Calculated properties

hybrid DFT (HSE06) predicts that Cd3PbSe3Te (space group #25) (+3% biaxial strain in the (010) plane, other dimensions held) has a computed smallest direct gap of 2.127 eV.

HSE03 gives NaSbTe2 (space group #160) a computed smallest direct gap of 1.347 eV. In experiments on NaSbTe2 (alloy, Fm-3m), the band gap is 0.47 eV.